Simulation summary

[r²SCAN] YLu3Cu4C4 (space group I-42m, tetragonal): average volume per atom = 15 Å^3/atom
[vdW-DF2] In3GaAl4Sb3As5 (space group Pm, monoclinic): average volume per atom = 30 Å^3/atom
[MACE-MPA-0 (machine-learned potential)] IrO2 (space group P42/mnm, tetragonal): average volume per atom = 11 Å^3/atom [experiment: volume = 10.68 Å³/atom (diffraction)]
[r²SCAN] La4SbTe3 (space group C2/m): average volume per atom = 35 Å^3/atom